First-principles data

Compound; Symmetry; System; Functional; Remark; Result; measured
Zn₃Sr₂; Immm; -; r2SCAN; -; "DOS near EF (about ±0.2 eV) 0.531 states/eV per atom; orientationally averaged unscreened plasma frequency 3.887 eV; orientationally averaged ρλ figure of merit 19.70 10⁻¹⁶ Ω m²"; -
TiMnTe4; P-3m1; +2.25% shear strain between [11-20] and [0001]; r2SCAN+rVV10; without LO-TO splitting; highest optical phonon frequency at Γ 271 1/cm; -
palladium(IV) oxide; P6₃mc; (0001) biaxial strain, ε = +1.5%; PET-OMat-S+D3(BJ) (machine-learned potential); -; "orientation-averaged phonon thermal conductivity at 300 K 152.9 W/m·K; lattice thermal conductivity κ⊥ (normal to c) at 300 K 227.2 W/m·K; c-axis lattice thermal conductivity at 300 K 4.429 W/m·K; isotopically pure lattice thermal conductivity κ_pure at 300 K, averaged over x, y and z 184.5 W/m·K"; -
Mo₄WTa; Cmmm; (010) biaxial strain, ε = -1%; PET-OMat-S (machine-learned potential); -; atomic volume 16.0 Å³ per atom; -
CaSrSSe; R3m; -; PBEsol; -; atomic volume 25.9 Å³ per atom; -
Pt₅Ag₃; Amm2; -; AM05; -; DOS near EF (about ±0.4 eV) 0.853 states/eV per atom; -
rhombohedral potassium metaniobate; R3m; (112̄0) biaxial strain, ε = -1%; r2SCAN+D3(BJ); without LO-TO splitting; highest optical phonon frequency at Γ 580 1/cm; unstrained KNbO3 (R3m): highest zone-centre phonon 600 cm⁻¹ (A1(TO) frequency)
Au₄MnHf; P4/mmm; at p = 4 GPa; MS-B86bl; -; magnetic moment 0.69 μB per atom; -
K2NaSb; F-43m; -; mBEEF; -; electron band mass 0.16 mₑ; -
Na₆S₂Se; I4/mmm; -; PBEsol; without LO-TO splitting; highest optical phonon frequency at Γ 257 1/cm; -
Sc₃As₂S; Immm; at p = 5 GPa; HSE06; -; DOS near EF (about ±0.2 eV) 0.216 states/eV per atom; -
SnCdCu₂SeTe₃; Cm; +3% [010] uniaxial strain; PBEsol; -; wavenumber of the lowest-lying optical phonon at the Brillouin zone centre (negative if imaginary) 41.77 1/cm; -